When WSeTe [P-3m1] (-1% biaxial strain in the (0001) plane) is calculated with rev-vdW-DF2, the cell volume per atom is 23 Å³/atom.
We ran MACE-MPA-0 (machine-learned potential) on TaOS [Cmmm] (at 8 GPa) and found that its cell volume per atom is 15 Å³/atom.
We ran DFT (PBEsol) on Sc2Zn2CdO6 [R3m] and found that its E_form is -2.3 eV/atom.
We ran SevenNet-0 (machine-learned potential) on Al3InSn2O8 [Cm] and found that its cell volume per atom is 14 Å³/atom.
We ran DFT (PBE) on SnSiO4 [Cmmm] (+0.5% uniaxial strain along [001]) and found that its longest O bond length in the first coordination shell is 2.296 Å and its mean lateral strain ε_lat is -0.155 %.
We ran RPBE on a freestanding sheet of Pb3CdO4 and found that its electron effective mass is 0.58 m_e.
When HFeS2 [Pnnm] is calculated with WC, the N(E) within ~0.2 eV of E_F is 0.367 states/eV per atom, the spin polarization around the Fermi energy is 6.84 % and the largest local spin magnetic moment μ_spin is 0.712 μB.
We ran DFT (PBEsol) on Ca2Rb3Cl7 [I4/mmm] (-1% biaxial strain in the (110) plane) and found that its a-axis length is 5.309 Å, its unit-cell parameter c is 26.52 Å, its mass density is 2.599 g/cm³, its mean distance to the closest neighbouring atom is 2.818 Å, its shortest bond length from Rb to its first coordination sphere is 3.141 Å and its longest Rb bond length in the first coordination shell is 3.822 Å.
We ran DFT (PBE) on Bi2LiKO6 [R3] and found that its electron effective mass is 0.88 m_e.
We ran DFT (PBE) on wurtzite AlSb and found that its theoretical band-gap energy is 0.9 eV. Experiment gives AlSb (zincblende, F-43m) a band gap of 1.58 eV (300 K).
We ran DFT (PBE) on cubic perovskite TiBaO3 (-0.8% biaxial strain in the (001) plane) and found that its theoretical minimum direct energy gap is 1.930 eV. As measured, unstrained TiBaO3 (Pm-3m) has a band gap of 3.41 eV (thermal gap from high-temperature equilibrium conductivity (above 600 C), conductivity minimum vs PO2).
We ran rev-vdW-DF2 on Ga3Li [Pm-3m] (remark: doubtful) and found that its mean Fermi velocity ⟨v_F⟩ is 11.73 10⁵ m/s.
We ran MEAM (force field) on alpha-Ti [P63/mmc] (+0.8% biaxial strain in the (0001) plane) (remark: without LO-TO splitting) and found that its highest phonon wavenumber at q = 0 (without LO–TO splitting) is 256 1/cm.
When RuPbN2 [R3m] is calculated with rev-vdW-DF2, the a-axis length is 3.268 Å, the unit-cell parameter c is 20.53 Å, the mass density is 8.820 g/cm³ and the mean distance to the closest neighbouring atom is 2.009 Å.
We ran PET-OMAD-S (machine-learned potential) on MoW2 [P-3m1] and found that its E_form is 0.0 eV/atom.
When PbSi4C5 [R3m] is calculated with DFT (PBE), the theoretical band-gap energy is 0.0 eV.
We ran DFT (LDA) on Zn2SeTe [P3m1] and found that its reciprocal of the direction-averaged inverse hole effective mass is 0.200 m_e, its arithmetic mean of the Voigt and Reuss shear moduli is 27.53 GPa, its Hill-averaged Young's modulus is 71.84 GPa, its single-crystal elastic constant C11 is 100.1 GPa and its single-crystal elastic constant C12 is 45.46 GPa.
We ran optB86b-vdW on TaTi3Si4 [Pmmm] (+4.5% biaxial strain in the (001) plane) and found that its theoretical band-gap energy is 0.0 eV.
We ran GFN1-xTB (tight binding) on NiCo2Si6 [I4/mmm] (+2% biaxial strain in the (100) plane) and found that its cell volume per atom is 14 Å³/atom.
We ran EAM (force field) on AlNi2Mo [Fm-3m] (remark: without LO-TO splitting) and found that its highest phonon wavenumber at q = 0 (without LO–TO splitting) is 276 1/cm.
We ran PET-OMAD-S (machine-learned potential) on PdPt3GeSi3 [Pm] (+1.5% biaxial strain in the (010) plane) and found that its cell volume per atom is 15 Å³/atom.
When matlockite-type CaHBr (+2% biaxial strain in the (001) plane) is calculated with SevenNet-l3i5+D3(BJ) (machine-learned potential), the cell volume per atom is 19 Å³/atom. In the lab, unstrained CaHBr (P4/nmm) shows a volume of 19.62 Å³/atom (diffraction).
We ran DFT (LDA) on TiNbO4 [Cmmm] and found that its E_form is -3.4 eV/atom.
When CdSnSb2 [P3m1] (+2% uniaxial strain along [0001]) is calculated with DFT (PBEsol), the cell volume per atom is 35 Å³/atom.
We ran rSCAN on rock-salt NbC [Fm-3m] and found that its N(E) within ~0.2 eV of E_F is 0.350 states/eV per atom and its mean Fermi velocity ⟨v_F⟩ is 8.485 10⁵ m/s.
We ran DFT (PBEsol) on Co2GeSi [Pmn21] and found that its total magnetic moment per atom is 0.1 Bohr magnetons per atom.
We ran DFT (r2SCAN) on Sr3GeSe4 [Pm-3m] and found that its theoretical minimum direct energy gap is 1.189 eV.
When MoHfN2 [P-3m1] is calculated with DFT (PBEsol), the N(E) within ~0.2 eV of E_F is 0.285 states/eV per atom and the mean Fermi velocity ⟨v_F⟩ is 3.869 10⁵ m/s.
When Ga3InSe2S2 [P3m1] (+1% uniaxial strain along [11-20]) is calculated with PET-OMAD-S+D3(BJ) (machine-learned potential), the cell volume per atom is 23 Å³/atom.
We ran PBE0 on AuI [P42/ncm] (+4.5% biaxial strain in the (001) plane, other dimensions held) and found that its theoretical band-gap energy is 3.0 eV.
We ran DFT (PBE) on Co4LaTm2Si4 [Immm] and found that its cell volume per atom is 17 Å³/atom.
When spinel Fe2GeO4 is calculated with DFT (PBEsol), the total magnetic moment per atom is 1.1 Bohr magnetons per atom.